LDA run on CsRb₃H₄Po₄ (Imm2) finished: formation energy = -0.5 eV per atom
GFN1-xTB (tight binding) run on zirconium trisulphide (P2₁/m), uniaxial ε_[100] = +2.25%, ε_⊥ = 0 (remark: doubtful: it relaxed to a cell whose proportions differ from the given one's by over 8%) finished: calculated band gap = 1.1 eV [measured: unstrained ZrS3 (ZrSe3 type, P21/m): optical gap = 2.2 eV (optical absorption)]
PET-OMAD-S (machine-learned potential) run on PtRh₃ (Cmmm) finished: shear modulus (Hill average) = 159.4 GPa, Young's modulus (Hill average) = 405.9 GPa, Poisson's ratio (Hill average) = 0.273, longitudinal speed of sound in a polycrystal = 5.815 km/s, transverse speed of sound in a polycrystal = 3.248 km/s, elastic Debye temperature = 448.3 K
r²SCAN run on Mg₂CdZn₂S₅ (I4̄m2), under biaxial strain of +1.5% in the (001) plane finished: volume = 22 Å³ per atom
DD-PBE0 run on Bi₄SOSe₂Cl₄ (Cm) finished: calculated band gap = 2.2 eV
r²SCAN run on ScAl4Sb3P2 (P1) finished: longitudinal speed of sound in a polycrystal = 5.130 km/s, transverse speed of sound in a polycrystal = 2.616 km/s, elastic Debye temperature = 292.7 K
MACE-MPA-0+D3(BJ) (machine-learned potential) run on Zn₄S₃Te (I4̄2m) finished: volume = 22 Å³ per atom
GW (G0W0 from HSE06) run on InGaAl2N4 (C2/m) finished: calculated band gap = 3.7 eV
r2SCAN+D3(BJ) run on InSnO3 (P-31m) finished: volume = 17 Å³ per atom
r2SCAN+rVV10 run on Sn₂Pt₂S₆TeSe (Cm) finished: mean electron effective mass = 0.71 electron masses
evGW0@r2SCAN run on Rb₂SeBr₄ (I4/mmm), under biaxial strain of +2% in the (110) plane finished: calculated band gap = 4.5 eV
r²SCAN run on K₂HgBr₂Cl₂ (C2/m) finished: highest zone-centre vibration of the computed cell = 258.9 cm⁻¹
PBEsol run on Rb₂YBiTe₄ (P2/m) finished: volume = 37 Å³ per atom
spline MEAM (force field) run on A15 wolfram, under biaxial strain of +1.5% in the (001) plane finished: volume = 16 Å³ per atom [measured: unstrained W (Pm-3n): volume = 16.42 Å³/atom (diffraction)]
r²SCAN run on Ba₄H₄IBr₃ (I4mm) finished: static dielectric constant = 10
r²SCAN run on Cd₃ZnSe₃Te (Pm) finished: lowest optical phonon at the zone centre (negative if imaginary) = 34.82 cm⁻¹
MN15 run on HFeO₂ (P1) finished: calculated band gap = 5.1 eV
HSE06 run on Sr₃Lu₄O₉ (R32), at the lattice parameters of Ba₃Lu₄O₉ finished: calculated smallest direct gap = 4.507 eV
AM05 run on Cs₃AgMoWO₈ (P3m1) (remark: doubtful) finished: hole mass (harmonic mean over directions) = 4.902 m_e
PBEsol run on Mg4AuCu3 (P4/mmm) finished: elastic constant C33 = 85.07 GPa, elastic constant C44 = 66.34 GPa, Poisson's ratio (Hill average) = 0.349, longitudinal speed of sound in a polycrystal = 4.268 km/s, transverse speed of sound in a polycrystal = 2.057 km/s, elastic Debye temperature = 275.4 K
PET-OMat-S (machine-learned potential) run on Sn₂Pb₂S₃Se (Pmmm) finished: shear modulus (Hill average) = 24.62 GPa, Young's modulus (Hill average) = 63.42 GPa, highest zone-centre vibration of the computed cell = 196.0 cm⁻¹, Poisson's ratio (Hill average) = 0.288, longitudinal speed of sound in a polycrystal = 3.595 km/s, transverse speed of sound in a polycrystal = 1.961 km/s
PET-OMAD-S (machine-learned potential) run on SrScGa (P4/nmm) finished: formation energy = -0.4 eV per atom
r²SCAN run on NbAu₃ (P6₃/mmc), at the lattice parameters of NbPd₃ finished: resistivity from phonons at 300 K (in the basal plane) = 111.7 μΩ cm, resistivity from phonons at 300 K (along c) = 123.6 μΩ cm, electron-phonon coupling constant λ = 1.169, electrons' mean free path at 300 K = 2.116 nm
MS0 run on ScBiAs₂Se₄Te₂ (Cm) finished: hole mass (harmonic mean over directions) = 0.574 m_e